Calculated properties

According to rVV10, TbSBr in Pmmn (remark: not the ground state) has a net magnetization of 2.00 μ_B/atom.
According to DFT (LDA), tetragonal W2Ti2CuAl3 in P4mm, No. 99 has a volume of 14.6 Å^3/atom.
At the rigid-ion Morse (force field) level, monoclinic Sr2GeO4 in P2_1/m, No. 11 shows a volume of 16.8 Å^3/atom.
At the DFT (LDA) level, Li2SiS3 in Cc shows an electron effective mass m* of 0.48 m_0.
At the DFT-PBEsol level, CuAg2C3N3S3 in Cm (+3.6% biaxial strain in the (001) plane) shows a calculated lowest direct bandgap of 2.108 eV.
According to PET-MAD-S 1.6 (machine-learned potential), orthorhombic ordered Mg0.25Zn0.75O in Cmmm, No. 65 (uniaxial strain ∥ [100]: -1.6%) has a volume of 9.6 Å^3/atom.
According to DFT-r2SCAN, orthorhombic K2PtSe2 in Cmc2_1, No. 36 (using the K2PtS2 cell parameters) has a static k value of 7.6.
According to DFT-r2SCAN, trigonal MgLaNi2Si2 in P-3m1, No. 164 (remark: doubtful) has a ρ(300 K) of 40.3 μΩ·cm.
According to HISS, monoclinic FrAu2CuS2 in C2/m, No. 12 has a calculated lowest direct bandgap of 3.034 eV.
At the DFT-HSE06 level, monoclinic KRbAuBr3Cl in Pm, No. 6 shows a calculated E_gap of 0.00 eV.
At the r2SCAN0 level, tetragonal Al3P2Sb in P-4m2, No. 115 shows a calculated lowest direct bandgap of 2.091 eV.
According to PET-OMat-S (machine-learned potential), Ba2Cu3AgO4 in C2/m (at 1.5 GPa) (remark: without LO-TO splitting) has a highest-frequency Γ mode without LO–TO splitting of 608 1/cm.
At the DFT (LDA) level, monoclinic Ga2Al2P3Sb in C2, No. 5 (under an applied pressure of 6 GPa) shows a volume of 20.3 Å^3/atom.
According to DD-RSH-CAM, triclinic Ca2TlInBr5Cl in P1, No. 1 has a calculated E_gap of 5.34 eV.
According to PET-MAD-S 1.6 (machine-learned potential), tetragonal LaScAuSi2 in I-4m2, No. 119 has a volume of 20.8 Å^3/atom.
At the DFT-r2SCAN level, tetragonal Au2InZn3 in P-4m2, No. 115 shows a formation energy of -0.18 eV/atom.
According to DFT-PBEsol, monoclinic HgV2O6 in C2/m, No. 12 (remark: doubtful) has an orientationally averaged effective hole mass (harmonic average) of 3.993 m_0.
At the DFT-PBEsol level, pyrite-type TiO2 in Pa-3, No. 205 shows a volume of 9.5 Å^3/atom. Experiment gives TiO2 (P42/mnm) a volume of 10.38 Å³/atom (diffraction).
According to DFT-HSE06, monoclinic FrAgCu2Se2 in C2/m, No. 12 (+1% (010) biaxial strain) has a calculated E_gap of 2.64 eV.
According to PET-MAD-S 1.6 (machine-learned potential), hexagonal Ti2CSi in P6_3/mmc, No. 194 has a volume of 12.9 Å^3/atom.
At the DFT-PBEsol level, W3Si2 in P4/mbm shows a formation energy of -0.05 eV/atom.
According to WC, trigonal In2HfN3 in P-3m1, No. 164 (remark: doubtful: it includes the strain energy of another functional's geometry) has a formation energy of -0.58 eV/atom.
According to DFT-PBEsol, tetragonal BeCu2I4 in I-42m, No. 121 has a static k value of 6.6.
According to SevenNet-0 (machine-learned potential), LaIr3Zn2 in P6/mmm has a volume of 18.1 Å^3/atom.